{"formula": "MoCoSi", "sg": "Pnma, no. 62", "xc": "r2SCAN", "shear modulus [GPa]": 120, "Young's modulus [GPa]": 310, "Poisson ratio": 0.29, "density [g/cm³]": 8.13, "hydrostatic bulk modulus [GPa]": 250, "universal anisotropy index": 0.65}
{"formula": "Sc3ZrCu4", "sg": "P4/mmm", "xc": "r2SCAN", "shear modulus [GPa]": 41.3, "Young's modulus [GPa]": 109, "Poisson ratio": 0.32, "density [g/cm³]": 5.85, "hydrostatic bulk modulus [GPa]": 102, "universal anisotropy index": 0.14}
{"formula": "Al2Ge2O7", "sg": "P21/c", "xc": "r2SCAN", "shear modulus [GPa]": 68.9, "Young's modulus [GPa]": 176, "Poisson ratio": 0.28, "density [g/cm³]": 4.14, "hydrostatic bulk modulus [GPa]": 129, "universal anisotropy index": 0.28}
{"formula": "Ni2SnSe3", "sg": "P-3m1, no. 164", "xc": "r2SCAN", "shear modulus [GPa]": 33.0, "Young's modulus [GPa]": 84.0, "Poisson ratio": 0.27, "density [g/cm³]": 6.79, "hydrostatic bulk modulus [GPa]": 60.5, "universal anisotropy index": 0.64}
{"formula": "LiGdP4O12", "sg": "C2/c, no. 15", "xc": "r2SCAN", "shear modulus [GPa]": 36.9, "Young's modulus [GPa]": 91.8, "Poisson ratio": 0.24, "density [g/cm³]": 3.55, "hydrostatic bulk modulus [GPa]": 58.2, "universal anisotropy index": 0.57}
{"formula": "Zr2Ni2Sn", "sg": "P4/mbm, no. 127", "xc": "r2SCAN", "shear modulus [GPa]": 67.1, "Young's modulus [GPa]": 174, "Poisson ratio": 0.30, "density [g/cm³]": 8.14, "hydrostatic bulk modulus [GPa]": 146, "universal anisotropy index": 0.11}
{"formula": "CuS2", "sg": "Pnnm, no. 58", "xc": "r2SCAN", "shear modulus [GPa]": 34.8, "Young's modulus [GPa]": 92.0, "Poisson ratio": 0.32, "density [g/cm³]": 4.32, "hydrostatic bulk modulus [GPa]": 85.7, "universal anisotropy index": 0.74, "expt.": "CuS2 (Pa-3): bulk modulus 99 GPa (powder, synchrotron X-ray diffraction in a diamond anvil cell to 29.6 GPa); CuS2 (pyrite type, Pa-3): density 4.24 g/cm³"}
{"formula": "CaScRh2", "sg": "P4/mmm, no. 123", "xc": "r2SCAN", "shear modulus [GPa]": 42.1, "Young's modulus [GPa]": 111, "Poisson ratio": 0.32, "density [g/cm³]": 6.69, "hydrostatic bulk modulus [GPa]": 102, "universal anisotropy index": 0.06}
{"formula": "Y5SnSi2", "sg": "I4/mcm, no. 140", "xc": "r2SCAN", "shear modulus [GPa]": 41.6, "Young's modulus [GPa]": 103, "Poisson ratio": 0.24, "density [g/cm³]": 4.96, "hydrostatic bulk modulus [GPa]": 65.2, "universal anisotropy index": 0.43}
{"formula": "Ca6PtAu", "sg": "Amm2", "xc": "r2SCAN", "shear modulus [GPa]": 13.0, "Young's modulus [GPa]": 33.7, "Poisson ratio": 0.30, "density [g/cm³]": 4.12, "hydrostatic bulk modulus [GPa]": 27.1, "universal anisotropy index": 0.58}
{"formula": "Zr3AsSe3", "sg": "I4_132, no. 214", "xc": "r2SCAN", "shear modulus [GPa]": 49.6, "Young's modulus [GPa]": 122, "Poisson ratio": 0.23, "density [g/cm³]": 6.13, "hydrostatic bulk modulus [GPa]": 74.2, "universal anisotropy index": 0.87}
{"formula": "VTe2", "sg": "C2/m", "xc": "r2SCAN+rVV10", "shear modulus [GPa]": 19.2, "Young's modulus [GPa]": 48.9, "Poisson ratio": 0.28, "density [g/cm³]": 6.55, "hydrostatic bulk modulus [GPa]": 32.1, "universal anisotropy index": 1.5}